Simulation summary

| crystal | space group | case | measured | theory | remark | result |
|---|---|---|---|---|---|---|
| CrS | P63/mmc | - | CrS (monoclinic, C2/c): ordered moment = 3.4 μB (for Cr, neutron diffraction) | MS-PBEl | not the ground state | N(E) within ~0.2 eV of E$_{F}$ 0.456 states/eV per atom; spin polarization P close to the Fermi level 62.39 %; highest spin magnetic moment among all atomic sites 3.774 Bohr magnetons |
| calcium zinc oxide Ca$_{2}$ZnO$_{3}$ | #71 | - | - | r2SCAN+D3(BJ) | - | wavenumber of the lowest-lying optical phonon at the Brillouin zone centre (negative if imaginary) -117.3 cm^-1; average ε$_{∞}$ 3.958; static refractive index n(0) averaged over directions 1.990 |
| tantalum tungsten vanadium sulfide TaWV$_{2}$S$_{8}$ | #156 | - | - | r2SCAN | - | N(E) within ~0.4 eV of E$_{F}$ 0.268 states/eV per atom; spin polarization P close to the Fermi level -32.05 %; highest spin magnetic moment among all atomic sites 0.979 Bohr magnetons |
| Ru$_{4}$IrCu$_{3}$Al$_{8}$ intermetallic | #38 | - | - | PET-OMat-S (machine-learned potential) | - | formation enthalpy -0.58 eV atom⁻¹ |
| Se$_{4}$Te$_{2}$V$_{3}$ | #8 | -1% uniaxial strain parallel to [010] | - | r2SCAN+D3(BJ) | - | distance from tellurium to the furthest atom in its first coordination sphere 2.765 angstrom; average lateral strain 0.341 % |
| UAuCu$_{4}$ intermetallic | #216 | - | - | MACE-MPA-0 (machine-learned potential) | - | average volume per atom 15.2 Å³/atom |
| Co$_{3}$Au$_{3}$Ag$_{2}$ intermetallic | #6 | - | - | MACE-MPA-0 (machine-learned potential) | - | formation enthalpy 0.29 eV atom⁻¹ |
| C18H12N2S2 | P-1 | - | - | r2SCAN+D3(BJ) | - | formation enthalpy -0.02 eV atom⁻¹ |
| silver cadmium gallium selenide AgCd$_{2}$GaSe$_{4}$ | #8 | (010)-plane biaxial strain: -1% | unstrained AgCd2GaSe4 (Pmn21): band gap = 1.7 eV (293 K, optical absorption edge) | r2SCANh | - | calculated energy band gap 0.66 eV |
| InAl4N2P3 | R3m | - | - | GW (G0W0@r2SCAN) | - | calculated energy band gap 0.92 eV |
| BaSrNiSbO6 | F-43m | - | - | PBEsol+DMFT | - | largest screened d-shell local moment in the paramagnetic phase 0.658 Bohr magnetons; maximum short-time (τ = 0) d-shell moment 1.386 Bohr magnetons; mass enhancement m*/m 2.400 |
| Al$_{2}$InS$_{8}$Sr$_{2}$V | #111 | - | - | r2SCAN+rVV10 | - | formation enthalpy -1.58 eV atom⁻¹ |
| Ge$_{4}$Si | #166 | - | Ge0.8Si0.2 (alloy, Fd-3m): band gap = 0.86 eV (single crystal) | GW (G0W0@HSE06) | - | calculated energy band gap 1.00 eV |
| scheelite-type MoO$_{4}$Sr | #88 | at a pressure of 8 GPa | - | HSE06 | - | calculated energy band gap 5.37 eV |
| CoPSe | #14 | at a pressure of 6 GPa | - | SCAN | - | calculated direct band gap 0.992 eV |
| Se$_{5}$TeTi$_{2}$Zr | #156 | (0001)-plane biaxial strain: -1.5% | - | r2SCAN+rVV10 | - | cell parameter a 3.619 angstrom; lattice parameter c 18.81 angstrom; crystal density 5.521 g cm⁻³; mean NN distance 2.613 angstrom; minimum first-shell coordination distance d$_{min}$ of Se 2.525 angstrom; distance from selenium to the furthest atom in its first coordination sphere 2.662 angstrom |